Calculated properties

r2SCAN predicts that Sn2GeO6 in P4_2/mnm, No. 136 has a density ρ of 6.74 g/cm3, a decomposition energy (negative if stable) of 28 meV/atom and an energy of cohesion of 4.87 eV/atom.
r2SCAN gives ordered Cd0.5Zn0.5Sb in P2_1/c, No. 14 a lattice thermal conductivity along the c axis at 300 K (BTE, r2SCAN) of 1.03 W/mK.
AMSET without the carriers' screening of phonons (r2SCAN's bands fitted to HSE06's, with spin-orbit coupling) predicts that chalcopyrite ZnSiSb2 (temperature: 600, bands: hse06, carriers: electrons, doping: 19) has an electron POP scattering rate at 600 K (undoped crystal) of 8.7 per ps and an AMSET-predicted Seebeck coefficient α at 600 K for 10¹⁹ cm⁻³ electron doping of -387 μV K⁻¹.
r2SCAN+U predicts that Cr2TiV2O10 in P2_1/c, No. 14 has an E_form of -2.53 eV/atom.
r2SCAN+U predicts that Pb4Cu2O5 in C2/c, No. 15 has a net magnetization of 0.00 μB/atom.
r2SCAN predicts that Sc2Au3Sb3 in Imm2 has a volume of 24.8 Å3/atom.
HSE06 gives TmBiO3 in R-3, No. 148 a density ρ of 9.40 g/cm3 and a decomposition energy (negative if stable) of 76 meV/atom.
r2SCAN gives CaNd3Sc4Te8 in R3m, No. 160 an E_form of -1.44 eV/atom.
HSE06 predicts that SnICl in Pmn2_1, No. 31 (carriers: electrons) has a HSE06 electron effective mass along the lightest direction of 0.42 m_e, an effective mass m* of electrons along the axis of largest mass from the HSE06 hybrid functional of 1.65 m_e, an assured electron density-of-states effective mass (HSE06) of 1.23 m_e, an electron Fermi-surface complexity factor calculated with the HSE06 hybrid functional of 2.2, an assured electron complexity factor (HSE06) of 2.2 and a minimum same-k energy spacing from the lowest conduction band to the next near the conduction band minimum in HSE06 of 0.00 eV.
HSE06 with spin-orbit coupling where it matters, over all directions gives barium diselenide in P6_3/mmc, No. 194 a conduction-band effective mass of 1.17 m_e.
r2SCAN predicts that AgIn2AsS2 in P-4m2, No. 115 has a net magnetization of 0.00 μB/atom.
HSE06 gives Au3TaSe4 in P-43m, No. 215 a calculated smallest direct gap of 1.76 eV.
r2SCAN+rVV10 gives Bi2InO6 in P42/mnm a net magnetization of 0.00 μB/atom.
r2SCAN predicts that monazite-type strontium chromate has a shear modulus of elasticity of 29 GPa and a Young's modulus of 74 GPa.
r2SCAN predicts that MgHfAuB3 in P-3m1, No. 164 has an E_form of -0.64 eV/atom.
r2SCAN+U gives RbCuO in I4/mmm, No. 139 a volume of 21.8 Å3/atom. In the lab, RbCuO (I4/mmm) shows a volume of 22.04 Å³/atom (diffraction).